| Formula | Space group | Case | Method | Remark | Result | experiment |
|---|---|---|---|---|---|---|
| Zn2CrAl3O8 | R-3m | - | r²SCAN+rVV10 | - | highest spin moment of any atom 2.576 μB | - |
| RuRh7Pt4 | P-3m1, No. 164 | Au substituting for Rh (Au_Rh) (site 4 of 4), dopant: Au, 3.57% | WC | - | density of states within about 0.4 eV of the Fermi energy 1.459 states/eV per atom | - |
| Sc3ZnAl2 (110) surface | P4/mmm, No. 123 | 7.0-Å-thick slab | DFT-PBEsol | doubtful: the cells may differ in a second way, such as a distortion that only some of them made, so their differences needn't come from the stated change | surface energy γ 1.50 J m⁻² | - |
| HfZr2S2Te2Se2 | Cm, No. 8 | - | TM | - | density of states within about 0.4 eV of the Fermi energy 0.205 states/eV per atom | - |
| NbRhNi (010) surface | Amm2, No. 38 | 5.4-Å-thick slab | DFT-PBEsol | doubtful: the cell's symmetry or starting geometry may have kept it from a lower structure | surface energy γ 2.87 J m⁻² | - |
| Ta2W5 | C2/m, No. 12 | - | DFT (r2SCAN) | - | lattice constant a 9.618 Å; b 4.522 Å; cell parameter along the c axis 5.302 Å; theoretical density 18.54 g/cm^3; mean nearest-neighbor separation 2.752 Å; β angle of the conventional unit cell 95.50 ° | - |
| CaIr2Zn4 (101) surface | I4/mmm, No. 139 | 4.1-Å-thick slab | r²SCAN+SOC | - | density of states within about 0.2 eV of the Fermi energy 0.486 states/eV per atom | - |
| CaRh2GaSi | I4mm, No. 107 | - | DFT-PBEsol | - | incompressibility 116 GPa | - |
| SrAl3Si | I4mm, No. 107 | neutral vacant Sr site (Va_Sr), 45-site supercell, all Δμ = 0 relative to the elemental phases | hybrid DFT (HSE06) | doubtful: it includes the strain energy of another functional's geometry | formation energy E_f 2.18 eV | - |
| KFeAgF6 (100) surface | C2, No. 5 | 11.8-Å-thick slab | DFT (r2SCAN) | - | highest spin moment of any atom 4.056 μB | - |
| NiGaO3 (100) surface | R-3, No. 148 | 8.2-Å-thick slab | hybrid DFT (HSE06) | - | theoretical bandgap 1.45 eV | - |
| delafossite ScCuO2 | R-3m, No. 166 | In substituting for Sc (In_Sc), dopant: In, 14.3% | hybrid DFT (HSE06) | - | theoretical largest spacing between adjacent energy levels near the Fermi level 3.596 eV; theoretical gap between the highest occupied and lowest unoccupied levels 3.596 eV | undoped ScCuO2 (3-layer polytype, R-3m): optical gap 3.88 eV (powder, UV-vis absorption spectra) |
| BaIr2PdGa4 | R-3m, No. 166 | neutral vacant Ga site (Va_Ga) (10-fold site), simulation box of 32 atoms | DFT-PBEsol | - | density of states within about 0.4 eV of the Fermi energy 0.412 states/eV per atom | - |
| Ca3InN3 (001) surface | Cmcm, No. 63 | 10.0-Å-thick slab | vdW-DF-C09 | - | CBM depth below vacuum 2.84 eV | - |
| In2Ga5GeP2As6 | P1 | close pair | PET-MAD-S 1.6 (machine-learned potential) | - | defect–defect interaction energy (negative if attractive) 0.157 eV | - |
| Ca6HfS8 | Fm-3m, No. 225 | neutral vacant Ca site (Va_Ca), simulation box of 30 atoms | DFT (r2SCAN) | doubtful: the moment doesn't fit the electron count, so bands are partly filled on this k-mesh | total spin moment ms of the cell 1.333 μB; highest spin moment of any atom 0.136 μB | - |
| In4Al10GeSb13 | P1, No. 1 | - | hybrid DFT (HSE06) | - | theoretical largest spacing between adjacent energy levels near the Fermi level 1.269 eV; theoretical gap between the highest occupied and lowest unoccupied levels 0.000 eV | - |
| Sr2ScPt4Zn3 | P-4m2, No. 115 | - | hybrid DFT (HSE06) | - | density of states within about 0.4 eV of the Fermi energy 0.346 states/eV per atom | - |
| CoPtNi2 | I4/mmm, No. 139 | - | PET-OMat-S (machine-learned potential) | - | lowest zone-centre optic mode frequency (negative when imaginary) 149.6 cm-1 | - |
| ZrTi2PdO | I4/mcm, No. 140 | neutral Zr on the Pd site (Zr_Pd), 30-site supercell, all Δμ = 0 relative to the elemental phases | hybrid DFT (HSE06) | doubtful: it includes the strain energy of another functional's geometry | formation energy E_f 2.60 eV | - |
| Mo2S3Se | R3m | - | HSE12s | - | theoretical largest spacing between adjacent energy levels near the Fermi level 0.490 eV; theoretical gap between the highest occupied and lowest unoccupied levels 0.490 eV | Mo2S3Se (alloy, P63/mmc): optical gap 1.79 eV (1 layer, photoluminescence) |
| RuNiSi | - | film, in (001) orientation,, around 10 Å in thickness, indices relative to the ordered structure's axes, outermost Ni exchanged for Ir | optB88-vdW | - | WF 5.14 eV | - |
| MnCuGa (10-10) surface | P63/mmc, No. 194 | 10.6-Å-thick slab | hybrid DFT (HSE06) | doubtful: it includes the strain energy of another functional's geometry | surface energy γ 1.45 J m⁻² | - |
| CrCoPt2 | P4/mmm, No. 123 | - | HISS | doubtful | Hill-averaged shear modulus GH 87.40 GPa; Young's modulus E in the Hill approximation 222.1 GPa; second-order elastic constant C11 244.6 GPa; second-order elastic constant C12 145.4 GPa; second-order elastic constant C13 112.3 GPa; second-order elastic constant C33 229.2 GPa | - |
| YPdAuIn (110) surface | F-43m, No. 216 | 9.6-Å-thick slab | rev-vdW-DF2 | - | WF 3.86 eV | - |
| Rh2Pt3 | I4/mmm | (110) surface, 7.7 Å film | hybrid DFT (HSE06) | doubtful: it includes the strain energy of another functional's geometry | surface energy γ 2.22 J m⁻² | - |
| AcHO2 | P21 | (100) surface, 4.2 Å film | HISS | - | theoretical bandgap 4.81 eV | - |
| ordered Mg0.5Hg0.5S | I-42d, No. 122 | As substituting for S (As_S), 1/16 substitution | r²SCAN+rVV10 | doubtful | theoretical largest spacing between adjacent energy levels near the Fermi level 1.173 eV | - |
| CsCl-type CoSi | Pm-3m, No. 221 | W substituting for Co (W_Co), dopant: W, 12.5% | DFT (r2SCAN) | - | lattice constant a 2.802 Å; ⟨d⟩ from the doped site to its 8 NNs 2.472 Å; change in cell volume per atom 4.372 % | - |
| V2Se3SN6Cl4 | P1 | - | PET-OMat-S+D3(BJ) (machine-learned potential) | - | heat of formation -0.24 eV/atom | - |
| Pb6S2Se3Te | P3m1, No. 156 | Sb substituting for Se (Sb_Se) (site 1 of 3), 1/12 substitution | hybrid DFT (HSE06) | - | theoretical largest spacing between adjacent energy levels near the Fermi level 0.647 eV; theoretical gap between the highest occupied and lowest unoccupied levels 0.000 eV | - |
| Hf3Ti4C7 | R-3m, No. 166 | - | DFT (r2SCAN) | - | lattice constant a 3.168 Å; cell parameter along the c axis 53.99 Å | - |